DFT results

At the GGA-PBEsol level, NaAuZnO2 [I4mm] (at 7.5 GPa) shows a density of states within about 0.2 eV of the Fermi energy of 0.134 states/eV per atom.
At the LAK level, PtPdSi [No. 38] shows a density of states within about 0.2 eV of the Fermi energy of 0.199 states/eV per atom.
According to HSE06@PBE, ordered Ge₀.₂₅Si₀.₇₅O₂ [No. 44] has a computed bandgap energy of 5.57 eV.
According to r²SCAN, SbMoN [No. 129] has a density of states within about 0.2 eV of the Fermi energy of 0.261 states/eV per atom.
At the MACE-MPA-0 (machine-learned potential) level, VNb2TaC4 [R3m] (+1.5% uniaxial strain along [0001]) shows a volume of 10.9 Å3/atom.
In experiments on PbPtF6 (R-3m), a = 7.23, c = 7.07 Å (BaGeF6 type, powder) and the density is 7.98 g/cm³ (BaGeF6 type, powder). At the GGA-PBE level, PbPtF6 [R-3m] shows a lattice constant a of 7.462 Å, a cell parameter along the c axis of 7.167 Å, a crystallographic density D_x of 7.442 g/cm3 and a mean NN distance of 2.068 Å.
According to optB88-vdW, SnCdO₂ [No. 99] has a volume of 18.2 Å3/atom.
At the GW (G0W0 from PBE) level, InAlSbAs [No. 25] shows a computed min. direct gap of 0.630 eV.
At the HSE06@PBE level, ordered CdS₀.₇₅Se₀.₂₅ [No. 215] (-1% axial strain in the [110] direction) shows a computed bandgap energy of 1.66 eV.
At the GW (G0W0 from LDA) level, tetragonal lead titanate [No. 99] shows a computed min. direct gap of 4.343 eV.
At the GGA-PBE level, ordered Ta₀.₅Nb₀.₅N [No. 25] (at p = 6 GPa) shows a volume of 10.7 Å3/atom.
At the PBE0@PBE level, a freestanding sheet of SnPtS₂Se₂ (uniaxial ΔL/L_0 = +2% along the in-plane direction orthogonal to a shortest lattice vector) shows a computed min. direct gap of 2.609 eV.
According to GGA-PBE, Al4As3Sb [Cm] (+0.5% biaxial strain in the (010) plane) has a hole effective mass (harmonic mean over directions) of 0.211 mₑ, a strain-induced change in total energy of 0.485 meV per atom and an average in-plane stress (tensile positive) of 0.649 GPa.
According to GGA-PBEsol, ordered Hf₀.₂₅Zr₀.₇₅O₂ [No. 111] (remark: doubtful) has a hole effective mass (harmonic mean over directions) of 1.557 mₑ.
According to GGA-PBEsol, KZnInH6 [P-6m2] (remark: without LO-TO splitting) has a highest-frequency Γ mode without LO–TO splitting of 1742 cm-1.
At the PET-OMat-S (machine-learned potential) level, Fe₂IrPd₂Ni₃ [No. 25] shows a frequency of the lowest Γ-point optical mode (negative values denote imaginary frequencies) of 111.6 cm-1.
According to SCAN, B1 scandium monosulfide ((001) plane strained biaxially by -1%) has a density of states within about 0.2 eV of the Fermi energy of 0.500 states/eV per atom, a Fermi velocity averaged over the Fermi surface of 7.620 10⁵ m/s, a strain-induced change in total energy of 4.053 meV per atom and an average in-plane stress (tensile positive) of -2.700 GPa.
At the PBE+D3(BJ) level, SbVS₄ [No. 187] (antiferromagnetic order between adjacent (0001) planes) shows a density of states within about 0.4 eV of the Fermi energy of 0.511 states/eV per atom, a highest spin moment of any atom of 0.752 μB and an energy relative to the ferromagnetically initialized configuration of 8.53 meV per V atom.
According to SevenNet-l3i5 (machine-learned potential), MgCdGe₂O₆ [No. 146] (at p = 6 GPa) has a volume of 10.5 Å3/atom.
According to LDA, ZnCdAl₄O₈ [No. 216] has a computed min. direct gap of 3.218 eV.
In the lab, unstrained In2O3 (Ia-3) shows an electronic permittivity of 3.95 and a refractive index of 2.0778 (at 643.8 nm, minimum-deviation prism). At the GGA-PBEsol level, corundum-type indium oxide [No. 167] ((0001) plane strained biaxially by -1.6%) (remark: doubtful) shows an average high-frequency dielectric constant of 4.955 and a zero-frequency electronic refractive index (directional average) of 2.226.
At the GGA-PBE level, ordered EuS₀.₅Te₀.₅ [No. 123] shows a magnetization M of 3.49 Bohr magnetons per atom.
In the lab, AuIn (phase not stated) shows a formation enthalpy of -10.8 kcal/mol (298.15 K). According to rSCAN, AuIn [No. 166] (remark: doubtful: it includes the strain energy of another functional's geometry) has a ΔE_f of -0.18 eV/atom.
At the vdW-DF level, a freestanding sheet of Mg₂SiSe₆S shows a m_e* of 0.34 mₑ.